Computed values

In experiments on GeS (orthorhombic layered, Pnma), the band gap is 1.69 eV (80 K, optical absorption).
Task: estimate the r2SCAN+D4 result for GeS (P21/m).
Answer: computed band gap 0.5 eV

Task: estimate the r2SCAN+rVV10 result for BiLiS2 (I4_1/amd, tetragonal).
Answer: formation energy -0.9 eV per atom

Q: What does r²SCAN give for W4TiC5 (R-3m, rhombohedral)?
A: The density is 13.51 g/cm³, the energy above competing phases is 51 meV/atom, the cohesive energy is 7.76 eV/atom and the states at Fermi level is 0.15 per eV per atom.

Task: estimate the r²SCAN result for W3TaHf2(0001) (R-3m, rhombohedral).
Answer: surface energy 3.2 J/m²

Q: What does r²SCAN give for Ti15PdMg16O48 (R3, rhombohedral)?
A: The bulk modulus is 178 GPa.

Task: estimate the r²SCAN result for Pd3Ni3Nb2 (P2_1/m, monoclinic).
Answer: formation energy -0.3 eV per atom

Task: estimate the r2SCAN+U result for double perovskite WCoBa2O6.
Answer: formation energy -2.6 eV per atom

Q: What does LAK give for Al2Zn15Mg14Si29P60 (I-4, tetragonal)?
A: The formation energy is -0.5 eV per atom.